Simulation summary

Formula & Symmetry & Case & measured & Method & Remark & Result \\
\hline
monoclinic ZnSnS₂ & Pm & -4.5% biaxial strain parallel to (010) & - & rev-vdW-DF2 & - & mean atomic volume 23 A^3/atom \\
3R-MoSe₂ & - & +2% biaxial strain parallel to (0001) & MoSe2 (3-layer polytype, R3m): optical gap = 1.51 eV (nanostructure, 2 layers, photoluminescence) & GW (G0W0 from PBE) & - & calculated band gap Eg 1.0 eV \\
monoclinic SnSiO₄ & P2₁ & under 5 GPa & - & rigid-ion Morse (force field) & doubtful: it relaxed to a cell whose proportions differ from the given one's by over 8% & mean atomic volume 11 A^3/atom \\
SiO2 & P6222 & - & - & HSE & doubtful: it includes the strain energy of another functional's geometry & ΔE relative to P3221 2.74 meV atom⁻¹ \\
trigonal ZnSiN₂ & P3m1 & +2.4% biaxial strain parallel to (0001) & - & PBE+D3 & - & mean atomic volume 11 A^3/atom \\
monoclinic Cr₇LaO₁₂ & C2/m & - & - & r²SCAN & - & largest single-site spin moment (m_max) 3.110 μB \\
GaIn₅Te₂Se₄ & - & ultrathin sheet & - & GGA-PBEsol & - & harmonic average of the effective mass of holes over crystal directions 0.231 m_0 \\
tetragonal Li₅PH₂ & P4/mmm & - & - & PBE+D3(BJ) & - & density 1.123 g/cm³; mean nearest-neighbour (NN) spacing 2.020 Å; length of lattice vector a 3.863 Å; unit-cell parameter c 6.708 Å; average Li-site bond length (2 nearest neighbors) 1.963 Å \\
orthorhombic TaNaO₃ & Pnma & +1% axial strain in the [001] direction & unstrained TaNaO3 (Pnma): volume = 11.74 Å³/atom (diffraction) & GGA-PBE & - & mean atomic volume 12 A^3/atom \\
monoclinic Ge₄SSe₃ & Pm & - & GeS0.25Se0.75 (alloy, Pnma): band gap = 1.27 eV (nanostructure, diffuse reflectance) & HSE06@PBE & - & calculated band gap Eg 1.3 eV \\
hexagonal Sn₃As₄ & P6₃/m & - & - & PET-MAD-S 1.6 (machine-learned potential) & - & elastic constant C44 13.54 GPa \\
cubic perovskite TiPbO₃ & - & under 8 GPa & - & GGA-PBEsol & doubtful & conduction-band effective mass 0.64 m_0 \\
rhombohedral ZnMgGe₂O₆ & R3 & - & - & PET-OMAD-S (machine-learned potential) & without LO-TO splitting & highest-frequency Γ mode without LO–TO splitting 678 cm^-1 \\
post-perovskite Ga₂O₃ & - & - & Ga2O3 (hexagonal): density = 6440 kg/m³, or 6.44 g/cm³ & GGA-PBEsol & - & density 6.714 g/cm³; mean nearest-neighbour (NN) spacing 1.961 Å; length of lattice vector a 2.794 Å; lattice constant b 9.288 Å; unit-cell parameter c 7.146 Å; shortest distance between gallium and a neighbouring atom 1.948 Å \\
W2CO & Cc & at 2 GPa & - & GGA-PBE & - & N(E) within ~0.4 eV of EF 0.416 states/eV per atom \\
orthorhombic MgSrF₄ & Cmc2₁ & -1% biaxial strain parallel to (001) & - & GGA-PBE & - & calculated band gap Eg 6.8 eV \\
TiFeCoNi & P4mm & - & - & GGA-PBE & - & mean atomic volume 12 A^3/atom \\
cubic EuMg & Pm-3m & - & - & GGA-PBE & - & length of lattice vector a 3.999 Å; density 4.576 g/cm³; mean nearest-neighbour (NN) spacing 3.463 Å; minimum first-shell distance around Mg 3.463 Å; longest Mg–X distance (X = first-shell neighbor) 3.463 Å \\
monoclinic Cd₆S₂SeTe₃ & Cm & +2% biaxial strain parallel to (001) & - & HSE06@PBE & - & calculated band gap Eg 1.4 eV \\
trigonal Bi₃Al₂In & P3m1 & - & - & GGA-PBEsol & - & lowest optical-branch frequency at the BZ center (negative for an imaginary mode) 24.40 cm^-1 \\
Mg2Au3Zn & R-3m & - & - & DFT-LDA & - & calculated band gap Eg 0.0 eV \\
tetragonal NbZr₂HfO₈ & P-4m2 & - & - & PET-OMat-S (machine-learned potential) & - & compression modulus 166 GPa \\
orthorhombic Ge₃Si₅ & Amm2 & -2% biaxial strain parallel to (100) & - & GGA-PBE & - & E_strain 10.01 meV atom⁻¹; half-trace of the in-plane stress tensor (compression negative) -3.783 GPa \\
Sn₂Hf₂TeS₃Se₄ & - & ultrathin sheet & - & HSE06@PBE & - & calculated direct band gap 0.574 eV \\
hexagonal AlGa₂Sb₃ & P6₃mc & - & - & LAK & doubtful: it includes the strain energy of another functional's geometry & ΔE relative to the P3m1 ordered structure (17% unlike pairs) 0.572 meV atom⁻¹ \\
monoclinic NiFeLa₂O₆ & P2₁/c & - & - & r²SCAN & - & magnetic moment 0.6 μB/atom \\
hexagonal HfSiC₂ & P6₃mc & - & - & AM05 & - & enthalpy of formation 0.0 eV atom⁻¹ \\
Hf2P & P-62m & - & - & AM05 & - & calculated band gap Eg 0.0 eV \\
ZrTe & P-6m2 & -0.75% biaxial strain in the (0001) plane & - & GGA-PBE & - & E_strain 1.118 meV atom⁻¹; half-trace of the in-plane stress tensor (compression negative) -0.918 GPa; average vF 2.648 10⁵ m/s \\
trigonal AlGaAsSb & P3m1 & +2% biaxial strain parallel to (0001) & - & PBE+D4 & - & mean atomic volume 26 A^3/atom \\
orthorhombic WTiO₅ & Amm2 & +0.75% biaxial strain parallel to (100) & - & GGA-PBE & - & length of lattice vector a 3.784 Å; lattice constant b 3.854 Å; unit-cell parameter c 12.94 Å; density 5.486 g/cm³; mean nearest-neighbour (NN) spacing 1.902 Å; minimum first-shell distance around O 1.831 Å \\
tetragonal ZrSc₂MgO₆ & P4/mmm & - & - & SevenNet-0+D3(BJ) (machine-learned potential) & - & enthalpy of formation -2.6 eV atom⁻¹ \\